Computed values

formula, symmetry, case, theory, remark, result, measured
Ti2TaSi6, "C222, #21", -, r2SCAN+D3(BJ), -, volume 13.9 Å³ per atom, -
FeNbGe2, P4/nmm, -, DFT (r2SCAN), -, lowest optical phonon at the zone centre (negative if imaginary) 105.3 cm⁻¹, -
PtZn3, "I4/mmm, #139", -, v2-sregTM, -, density of states within about 0.2 eV of the Fermi level 0.231 states/eV per atom; mean Fermi velocity 9.799 10⁵ m/s, -
Pb4CdS3Se2(100), "I4mm, #107", 8.4 Å thick film, DFT-PBEsol, -, electron affinity 3.59 eV, -
CsO3Br(11-20), "R3m, #160", 6.4 Å thick film, HISS+SOC, -, theoretical smallest direct gap 6.974 eV, -
IrPdGe2, "Pmn2_1, #31", -, DFT-PBEsol, -, lowest optical phonon at the zone centre (negative if imaginary) 78.05 cm⁻¹, -
V4Ru4Ni5, I4/m, "(100) surface, 13.8 Å film", hybrid DFT (HSE06), -, density of states within about 0.2 eV of the Fermi level 0.519 states/eV per atom, -
SrNi2Si, "Pmmn, #59", -, DFT (LDA), -, density of states within about 0.4 eV of the Fermi level 0.486 states/eV per atom, -
HfZr2Ru3Co3Al3, "Imm2, #44", -, r2SCAN+rVV10, -, volume 14.3 Å³ per atom, -
Ti5MnIr6, "P2/m, #10", -, MS-B86bl, not the ground state, density of states within about 0.4 eV of the Fermi level 0.639 states/eV per atom; spin polarisation near the Fermi level -12.06 %; largest spin moment on one atom 3.798 μB, -
Mg8Ga, I4/mmm, "(001) surface, 8.8 Å film", SOGGA, doubtful, density of states within about 0.2 eV of the Fermi level 0.497 states/eV per atom, -
NiCuZnAl, P4mm, -, r2SCAN+rVV10, -, theoretical band gap 0.00 eV, -
MgCd3Hg4Te8, "Pm, #6", "neutral Cd-site vacancy (VCd) (site 3 of 3), 32 atoms/cell", hybrid DFT (HSE06), -, theoretical widest gap near the Fermi level 0.855 eV, -
W2MoTe6, "P-6m2, #187", "Cr substitutional on Mo (CrMo), substituted fraction x = 1/4", r2SCAN+rVV10, -, substitution energy 1.06 eV, -
Ta2NbCN2, P3m1, "B substituting for N (next to 6 Ta), 1 in 8", MS-PBEl, -, density of states within about 0.4 eV of the Fermi level 0.498 states/eV per atom, -
Sc3SiC, "Pm-3m, #221", "As substitutional on Si (AsSi), substituted fraction x = 1/7", DFT (LDA), doubtful: it includes the strain energy of another functional's geometry, substitution energy -0.61 eV, -
Mg3La2Co2, "C2/m, #12", -, DFT (r2SCAN), -, formation energy -0.01 eV per atom, -
AuAsTe(100), "C2/m, #12", 11.9 Å thick film, hybrid DFT (HSE06), -, work function 4.78 eV, -
MoNiSi(100), "Pnma, #62", 8.9 Å thick film, MVS, -, work function 4.92 eV, -
Pt2AuAg8(001), "C2/m, #12", 12.2 Å thick film, HSEsol, -, density of states within about 0.2 eV of the Fermi level 0.257 states/eV per atom, -
NbN, I41md, "(110) surface, 6.1 Å film", DFT (LDA), doubtful: it includes the strain energy of another functional's geometry, surface energy 3.39 J/m², -
TaMn2Si(110), "Fm-3m, #225", 4.1 Å thick film, DFT-PBEsol, -, work function 4.45 eV, -
Sn2LaBi3Pb2O12, R3, -, DFT-PBEsol, -, formation energy -1.65 eV per atom, -
YAlO2S, "P4mm, #99", "neutral S-site vacancy (VS), relative to the pure elements, supercell of 40 atoms", DFT (r2SCAN), -, formation energy 5.03 eV, -
Sr2Ta2O7, C2/m, -, DFT (r2SCAN), -, volume 17.9 Å³ per atom, Sr2Ta2O7 (Cmc21): volume = 13.84 Å³/atom (diffraction)
Ti3VCo4(110), "P4/mmm, #123", 4.1 Å thick film, DFT (r2SCAN), doubtful, density of states within about 0.2 eV of the Fermi level 0.693 states/eV per atom; spin polarisation near the Fermi level 3.18 %; largest spin moment on one atom 1.355 μB, -
Pd2NiTe6, P-31m, -, PBEsol+DMFT, -, largest lasting moment of a d shell in the paramagnet 0.085 μB; largest instantaneous moment of a d shell 1.016 μB, -
Sr2Cu3InGe4, "P-4m2, #115", -, DFT (r2SCAN), -, density of states within about 0.4 eV of the Fermi level 0.305 states/eV per atom, -
Ba4Hg2As3P, "Cm, #8", -, DFT (r2SCAN), -, theoretical band gap 0.37 eV, -
HgZn2Se2Te(11-20), "P3m1, #156", 6.3 Å thick film, DFT-PBEsol, -, surface energy 0.29 J/m², -
chalcopyrite ZnSiP2, I-42d, "Bi substituting for Si, 1 in 8", DFT (r2SCAN), doubtful, net spin moment of the cell 0.108 μB; largest spin moment on one atom 0.011 μB, -
Pd7Cu5(100), "C2/m, #12", 10.8 Å thick film, DFT (r2SCAN), -, mean distance to the nearest neighbour 2.532 Å; distance between the film's outermost nuclei 9.468 Å; shortest distance between two atoms 2.482 Å, -